Within HSE, Sn substituting for Ga in calcite-type GaBO3 in R-3c (1 in 8) is found to have a calculated widest gap near the Fermi level of 3.713 eV, a calculated gap between filled and empty levels of 1.062 eV, a net spin moment of the cell of 1 μB and a largest spin moment on one atom of 0.216 μB. Within r²SCAN, Pb replacing Li (Pb(Li)) in chalcopyrite lithium indium telluride in I4̄2d (1 in 8) is found to have a calculated widest gap near the Fermi level of 1.050 eV and a calculated gap between filled and empty levels of 0.000 eV. Experimentally, undoped LiInTe2 (chalcopyrite, I-42d) has a band gap of 1.46 eV. AlGaO₃ in R32 was studied in r²SCAN, where its calculated widest gap near the Fermi level equals 4.904 eV and its calculated gap between filled and empty levels equals 4.904 eV. Measurements on AlGaO3 (alloy, R-3c) find a band gap of 6.45 eV (film, XPS energy-loss onset). Within r²SCAN, AlCl3 in C2/m (under -1.5% of biaxial strain in the (001) plane) is found to have a calculated widest gap near the Fermi level of 5.809 eV and a calculated gap between filled and empty levels of 5.809 eV.